formula  space group  system  functional  remark  result  expt.
monoclinic AlAs₂Ga₇Sb₆  #8  neutral interstitial O atom (Oᵢ), 32-atom supercell  DD-r²SCANH  -  calculated widest gap in the density of states around E_F 0.851 eV; calculated E_gap (HOMO-LUMO) 0.851 eV  -
trigonal Al₃As₂InP₂  #156  Te substituting for P (TeP) (next to 1 Al and 3 In), substitution level 1/18  DFT-HSE06  doubtful: the cells may be in different spin or electronic states, so their differences needn't come from the stated change  calculated widest gap in the density of states around E_F 2.211 eV  -
MgHg2Zn2S5  R3m  neutral O interstitial, 30-atom cell  r²SCAN0  -  calculated widest gap in the density of states around E_F 2.656 eV; calculated E_gap (HOMO-LUMO) 2.656 eV  -
trigonal BaO₉Sr₂Ti₃  #164  neutral vacant Ti site (VTi) (site 1 of 2), 30-atom supercell  HSE03  -  calculated widest gap in the density of states around E_F 1.006 eV; calculated E_gap (HOMO-LUMO) 0.927 eV; net spin magnetisation per cell 4 μB; maximum local spin moment 0.579 μB  -
Pb7STe6  C2/m  -  LAK  -  calculated widest gap in the density of states around E_F 1.121 eV; calculated E_gap (HOMO-LUMO) 1.121 eV  -
monoclinic sodium yttrium diphosphate  #4  -  B3LYP  -  calculated widest gap in the density of states around E_F 7.420 eV; calculated E_gap (HOMO-LUMO) 7.420 eV  -
CuHg2BSe4  I-4  Al substituting for B, 1 in 5  DFT-HSE06  -  calculated widest gap in the density of states around E_F 0.777 eV; calculated E_gap (HOMO-LUMO) 0.777 eV  -
Rb2MoO2S2  C2/c  Nb substituting for Mo, 1 in 4  DFT-r2SCAN  -  calculated widest gap in the density of states around E_F 1.937 eV; calculated E_gap (HOMO-LUMO) 0.443 eV  -
tetragonal AgAl₂CuSe₄  #121  -  MS2  -  calculated widest gap in the density of states around E_F 1.024 eV; calculated E_gap (HOMO-LUMO) 1.024 eV  -
Hf3ZrS7Se  P3m1  -  HSE06+D3(BJ)  -  calculated widest gap in the density of states around E_F 1.082 eV; calculated E_gap (HOMO-LUMO) 1.082 eV  -
wolframite-type indium orthovanadate  -  Al substituting for In (Al_In), substitution level 1/4  r²SCANh  -  calculated widest gap in the density of states around E_F 2.802 eV; calculated E_gap (HOMO-LUMO) 2.802 eV  -
In3Ga3PAs5  Pm  -  GW (G0W0@r²SCAN)  -  calculated widest gap in the density of states around E_F 0.929 eV; calculated E_gap (HOMO-LUMO) 0.929 eV  -
orthorhombic dipotassium tritelluride  #62  Bi substituting for Te (BiTe) (6-fold site), substitution level 1/24  MS1  -  calculated widest gap in the density of states around E_F 0.460 eV; calculated E_gap (HOMO-LUMO) 0.460 eV  -
tetragonal Li₂NbO₆Ta  #99  -  DFT-PBEsol  -  calculated widest gap in the density of states around E_F 1.970 eV; calculated E_gap (HOMO-LUMO) 1.970 eV  -
chalcopyrite-type zinc germanium diphosphide  -  Rh substituting for Zn (RhZn), 10% Rh doping  DFT-PBEsol  -  calculated widest gap in the density of states around E_F 0.397 eV; calculated E_gap (HOMO-LUMO) 0.000 eV  undoped ZnGeP2 (I-42d): band gap = 2.0 eV (single crystal, absorption edge and electroreflectance)
monoclinic Ag₂GeHgS₂Se₂  #5  Ga substituting for Hg (GaHg), substitution level 1/4  DFT-HSE06  -  calculated widest gap in the density of states around E_F 0.441 eV; calculated E_gap (HOMO-LUMO) 0.000 eV  -
triclinic CoGe₆Mg₇O₂₁  #2  pair in the close arrangement  DFT-HSE06  doubtful  calculated widest gap in the density of states around E_F 3.216 eV  -
Tl2ZnSiTe4  I-42m  neutral Zn vacancy, 32-atom cell  r²SCAN+SOC  -  calculated widest gap in the density of states around E_F 0.633 eV; calculated E_gap (HOMO-LUMO) 0.000 eV  -
orthorhombic Bi₂Ca₂Cd  #36  Zn substituting for Cd (ZnCd), substitution level 1/6  PBE0-1/3  -  calculated widest gap in the density of states around E_F 1.425 eV; calculated E_gap (HOMO-LUMO) 1.425 eV  -
kesterite Cu2ZnGeS4  I-4  B substituting for Cu (site 1 of 2), 1 in 8  LC-ωPBE  -  calculated widest gap in the density of states around E_F 6.454 eV; calculated E_gap (HOMO-LUMO) 6.454 eV  undoped Cu2ZnGeS4 (I-4): band gap = 2.25 eV (single crystal, spectroscopic ellipsometry at room temperature)
MgZn3O4  Pmc21  S substituting for O (site 3 of 4), 1 in 16  MN12-SX  -  calculated widest gap in the density of states around E_F 2.333 eV; calculated E_gap (HOMO-LUMO) 2.333 eV  MgZn3O4 (alloy, P63mc): band gap = 3.83 eV (film, optical absorption)
triclinic Ag₂HPS₄  #1  -  DFT-HSE06  -  calculated widest gap in the density of states around E_F 2.973 eV; calculated E_gap (HOMO-LUMO) 2.973 eV  -
tetragonal Ba₂BiNbO₆  #87  Zr substituting for Nb (ZrNb), substitution level 1/4  LAK  -  calculated widest gap in the density of states around E_F 2.460 eV; calculated E_gap (HOMO-LUMO) 0.000 eV  Ba2BiNbO6 (double perovskite, R-3): band gap = 2.8 eV (film, 300 K, UV-vis-NIR absorption)
orthorhombic ordered K₀.₂Na₀.₈I  #71  Cs substituting for K (CsK), substitution level 1/5  DFT (LDA)  -  calculated widest gap in the density of states around E_F 3.248 eV; calculated E_gap (HOMO-LUMO) 3.248 eV  -